| compound | space group | case | theory | computed electronic band gap [eV] | lab value |
|---|---|---|---|---|---|
| PdNi2Al intermetallic | P4/mmm | ε_[001] = -1.5%, uniaxial | WC | 0.00 | - |
| niobium gold nitride (Nb3AuN) | Pm-3m | - | HSE06 | 0.00 | - |
| LaMn2Ge2 | Fmmm | - | HSE06 | 0.00 | - |
| strontium copper oxide (SrCu2O2) | I41/amd | ε_[001] = +1%, uniaxial | HSE06 | 3.16 | unstrained SrCu2O2 (I41/amd): band gap 3.3 eV |